## Bi1 O1 Te1 (space group No. 139), lattice fixed to that of BiSeO
r²SCAN results
density of states within about 0.2 eV of the Fermi level: 0.066 states/eV per atom

## Sc4S (space group R-3m), at 0.5 GPa
HISS results
density of states within about 0.2 eV of the Fermi level: 1.028 states/eV per atom

## Ti2Pt2Pd2InAl (space group P-4m2)
HSE06 results
density of states within about 0.2 eV of the Fermi level: 0.502 states/eV per atom

## niobium tungsten carbide (Nb₂W₂C₃) (space group No. 44)
r²SCAN results
density of states within about 0.2 eV of the Fermi level: 0.415 states/eV per atom

## AuIn2Cu2Sb (space group R-3m)
r²SCAN results
density of states within about 0.2 eV of the Fermi level: 0.303 states/eV per atom
Drude plasma energy (mean over directions): 6.710 eV
Drude plasma energy (in the basal plane): 6.831 eV
Drude plasma energy (along c): 6.460 eV
resistivity times mean free path, ρλ (mean over directions): 12.03 10⁻¹⁶ Ω m²
resistivity times mean free path, ρλ (in the basal plane): 11.83 10⁻¹⁶ Ω m²

## intermetallic IrPt₂Pd (space group No. 123), lattice fixed to that of CoPt₂Pd
HSE06 results
remark: doubtful
density of states within about 0.2 eV of the Fermi level: 1.153 states/eV per atom

## GeSiCSn (space group P3m1)
LDA results
density of states within about 0.2 eV of the Fermi level: 0.058 states/eV per atom

## Ge1 Sc2 Se1 (space group No. 194), lattice fixed to that of Sc₂GeTe
PBEsol results
density of states within about 0.2 eV of the Fermi level: 0.235 states/eV per atom

## molybdenum gold carbide (Mo₂AuC) (space group No. 166)
WC results
density of states within about 0.2 eV of the Fermi level: 0.649 states/eV per atom
mean Fermi velocity: 3.960 10⁵ m/s

## W3Mo5 (space group P-4m2)
r²SCAN results
remark: doubtful: the average over energy may be far from the value at the Fermi level itself, and can even change the other way
density of states within about 0.2 eV of the Fermi level: 0.500 states/eV per atom

## full-Heusler Co₂FeSi, +0.75% equibiaxial strain in (001)
r²SCAN results
density of states within about 0.2 eV of the Fermi level: 0.175 states/eV per atom
mean Fermi velocity: 9.081 10⁵ m/s
spin polarisation near the Fermi level: 63.96 %
largest spin moment on one atom: 3.136 μB
energy relative to the unstrained cell: 1.231 meV/atom
mean in-plane stress, positive in tension: 2.527 GPa
measured: unstrained Co2FeSi (L2_1 full Heusler, Fm-3m): ordered moment 2.6 μB (for Fe, 300 K, XMCD at L2)

## intermetallic Mg₂NiCu₃ (space group No. 166), lattice fixed to that of Mg₂IrCu₃
PBEsol results
density of states within about 0.2 eV of the Fermi level: 0.333 states/eV per atom
Drude plasma energy (mean over directions): 4.955 eV
Drude plasma energy (in the basal plane): 5.599 eV
Drude plasma energy (along c): 3.308 eV
resistivity times mean free path, ρλ (mean over directions): 13.74 10⁻¹⁶ Ω m²
resistivity times mean free path, ρλ (in the basal plane): 11.09 10⁻¹⁶ Ω m²